Computed values

Lu4PdGa12 in Im-3m was studied in PBEsol, quasi-harmonic to first order, where its DFT-PBEsol average linear TEC in the range 300–1000 K equals 16.2 ×10⁻⁶ K⁻¹, its α_L (directional mean, 300 K, PBEsol) equals 15.6 ×10⁻⁶ K⁻¹, its mode-averaged Grüneisen parameter at 300 K calculated with the PBEsol functional equals 1.82 and its (∂P/∂T)_V at 300 K from PBEsol equals 4.16 MPa/K. Within r2SCAN+U, bixbyite-type Cr2O3 is found to have a cell volume per atom of 10 Å³/atom. When Cr2O3 (R-3c) is measured, the volume is 9.64 Å³/atom (298 K, diffraction).